Computed values

ZnCd4S2Se3 (R3m), +1% isotropic strain within the (0001) plane; PBEsol; volume: 25.9 Å³/atom
antiperovskite Sr3PbO, +2% isotropic strain within the (110) plane; PBEsol+D3(BJ); volume: 26.6 Å³/atom; vs experimental value: unstrained Sr3PbO (Pm-3m): volume 27.32 Å³/atom (diffraction)
Ag5Al (P4/mmm); HISS; volume: 17.2 Å³/atom
NbPt2 (Immm), +1% uniaxial deformation along [010]; r2SCAN+SOC; volume: 15.8 Å³/atom; vs experimental value: unstrained NbPt2 (Immm): volume 15.60 Å³/atom (diffraction)